First-principles data

With PBEsol+D3(BJ), we obtain for the Cd2NF (11-20) surface (R-3m, rhombohedral) (6.9 Å film) a work function Φ of 4.54 eV.
With PBE, we obtain for the CoPt2Ni (110) surface (Pmmm, orthorhombic) (6.5 Å film) a work function Φ of 5.22 eV.
Calculations on the TaW (100) surface (Cmmm, orthorhombic) (9.7 Å film) with vdW-DF yield a work function Φ of 3.43 eV.
With PBEsol, we obtain for a nanosheet of NbWS4 (Cm, monoclinic) (1 layer) a work function Φ of 6.00 eV.
Calculations on a (110)-oriented slab of TiSnS4 (about 8 Å thick (on the ordered crystal's own axes), with Te for the outermost S) with PBEsol yield a work function Φ of 5.44 eV.
With PBEsol, we obtain for the (100) surface of W5Mo2 (Fmmm) (7.9 Å film) a work function Φ of 4.32 eV.
Calculations on the Ta3Cu (111) surface (Pm-3m, cubic) (9.3 Å film) with r2SCAN yield a work function Φ of 4.69 eV.
With PBE, we obtain for a nanosheet of TiZrPTe2 a work function Φ of 4.96 eV.
Calculations on the MoCoNiSi3 (11-20) surface (R3m, rhombohedral) (7.5 Å film) with PBE yield a work function Φ of 4.56 eV.
With PBE, we obtain for the (010) surface of TiCuAl4 (Amm2) (5.9 Å film) a work function Φ of 4.23 eV.
Calculations on the (11-20) surface of Be (P63/mmc) (6.8 Å film) with r2SCAN yield a work function Φ of 3.99 eV. As measured, Be (P63/mmc) has a work function of 5 eV (photoelectric effect).
With rev-vdW-DF2, we obtain for a nanosheet of 1T-cobalt ditelluride (3 layers) a work function Φ of 5.09 eV.
Calculations on the MgLiSn (110) surface (F-43m, cubic) (11.2 Å film) with PBEsol yield a work function Φ of 4.12 eV.
Calculations on the (010) surface of HfNbAl6 (C2/m) (9.7 Å film) with PBE yield a work function Φ of 4.26 eV.
With PBEsol, we obtain for the RhPd (10-11) surface (R-3m, rhombohedral) (4.7 Å film) a work function Φ of 5.23 eV.
With PBE, we obtain for the orthorhombic tungsten phosphide (100) surface (5.8 Å film) a work function Φ of 5.02 eV.
With PW91, we obtain for the TiTaSi4 (100) surface (Pmma, orthorhombic) (3.6 Å film) a work function Φ of 4.27 eV.
Calculations on the Ti2SiGe (100) surface (Pmn21, orthorhombic) (7.3 Å film) with rSCAN yield a work function Φ of 4.03 eV.
With PBE, we obtain for the LaMnAs (100) surface (P4/nmm, tetragonal) (4.0 Å film) (remark: doubtful) a work function Φ of 2.66 eV.
With PBE, we obtain for the (0001) surface of CrSi2 (P6422) (10.6 Å film) (remark: doubtful) a work function Φ of 4.24 eV. Experiment gives CrSi2 (P6222) a work function of 3.7 eV.
Calculations on a (10-10)-oriented surface of Nb2C (diniobium carbide) (P-3m1, trigonal) (5.4 Å film) with revPBE yield a work function Φ of 2.72 eV.
Calculations on a (001)-oriented surface of Fe (iron) (Fm-3m, cubic) (18.7 Å film) with PBEsol (remark: doubtful) yield a work function Φ of 5.05 eV. In the lab, Fe (Im-3m) shows a work function of 4.67 eV ((001) face).
With PBE+D3(BJ), we obtain for a nanosheet of Ge3S2Se3Te a work function Φ of 5.48 eV.
With PBEsol, we obtain for the hcp lanthanum (0001) surface (P63/mmc, hexagonal) (8.9 Å film) a work function Φ of 3.21 eV. In the lab, La (phase not stated) shows a work function of 3.3 eV (thermionic).
With PBE, we obtain for the FeCoB2 (010) surface (Amm2, orthorhombic) (5.7 Å film) a work function Φ of 4.73 eV.
With AM05, we obtain for a nanosheet of Hf2Zr2S4Te3Se a work function Φ of 5.08 eV.
With PBE, we obtain for the (100) surface of Ru2CuAl (Pmn21) (4.3 Å film) a work function Φ of 4.84 eV.
With r2SCAN, we obtain for a (101)-oriented surface of CuO (cupric oxide) (P42/mmc, tetragonal) (12.8 Å film) a work function Φ of 5.42 eV. Experiment gives CuO (tenorite, C2/c) a work function of 5.3 eV.
With PBE, we obtain for a (110)-oriented slab of NiFe (about 9 Å thick ({100} on the underlying cubic axes)) a work function Φ of 4.59 eV.
Calculations on the (100) surface of LaNi2SnSi (I4mm) (4.3 Å film) with r2SCAN yield a work function Φ of 3.70 eV.
Calculations on the hcp scandium (10-10) surface (11.5 Å film) with r2SCAN+rVV10 yield a work function Φ of 3.71 eV. In experiments on Sc (hcp, P63/mmc), the work function is 3.5 eV.
Calculations on the rock-salt zirconium carbide (001) surface (Fm-3m, cubic) (14.0 Å film) with rSCAN yield a work function Φ of 4.12 eV. Experiment gives ZrC (Fm-3m) a work function of 3.5 eV.